HfO$_{2}$ in No. 205 by HSE06 -> calculated smallest valence-to-conduction band gap at the same k-point 6.118 eV, median energy of optical transitions 10.72 eV; vs measured: HfO2 (monoclinic, P21/c): smallest direct gap 5.61 eV (powder, 300 K, diffuse reflectance)
In$_{4}$Hf$_{2}$GeO$_{12}$ in No. 1 by HSE06 -> calculated smallest valence-to-conduction band gap at the same k-point 3.980 eV
C$_{7}$H$_{8}$O in No. 4 by SCC-DFTB+LJ (tight binding) -> calculated smallest valence-to-conduction band gap at the same k-point 4.726 eV
YWN3 in C2/m by mBJ -> calculated smallest valence-to-conduction band gap at the same k-point 1.525 eV
chalcopyrite MgSiAs2 in I-42d, +0.75% shear strain between [100] and [001] by GW (G0W0@r2SCAN) -> calculated smallest valence-to-conduction band gap at the same k-point 1.885 eV, median energy of optical transitions 4.934 eV; vs measured: unstrained MgSiAs2 (I-42d): optical gap 1.83 eV (at an unstated temperature)
ordered CsI$_{1.5}$Br$_{0.5}$ in No. 12 by HSE06 -> calculated smallest valence-to-conduction band gap at the same k-point 2.065 eV
LuI$_{3}$O$_{9}$ in No. 14 by HSE06 -> calculated smallest valence-to-conduction band gap at the same k-point 5.427 eV
ZnHg3Te4 in P-43m by HSE06 -> calculated smallest valence-to-conduction band gap at the same k-point 0.417 eV
Cl in No. 61 by optB86b-vdW -> calculated smallest valence-to-conduction band gap at the same k-point 2.471 eV
Rb4KNaAs2 in P-6m2, on the lattice of Rb4KNaSb2 by HLE17 -> calculated smallest valence-to-conduction band gap at the same k-point 0.326 eV
NbV$_{3}$O$_{10}$ in No. 1, at 1.5 GPa by HSE06 -> calculated smallest valence-to-conduction band gap at the same k-point 3.253 eV
epsilon-Bi$_{2}$O$_{3}$, biaxial ε$_{∥}$ = -2.4%, (001) plane by OFR2 -> calculated smallest valence-to-conduction band gap at the same k-point 2.182 eV; vs measured: unstrained Bi2O3 (β, tetragonal, P-421c): band gap 2.58 eV
orthorhombic SiP in No. 36 by HSE06+D3(BJ) -> calculated smallest valence-to-conduction band gap at the same k-point 2.010 eV; vs measured: band gap 1.71 eV
CsCdIrCl$_{6}$ in No. 149, fixed CsMgIrCl$_{6}$ cell by HSE06 -> calculated smallest valence-to-conduction band gap at the same k-point 4.007 eV
BaPb$_{4}$Se$_{5}$ in No. 71 by sX-LDA -> calculated smallest valence-to-conduction band gap at the same k-point 1.289 eV
thiourea (CH$_{4}$N$_{2}$S) in No. 62, at 8 GPa by rVV10 -> calculated smallest valence-to-conduction band gap at the same k-point 2.805 eV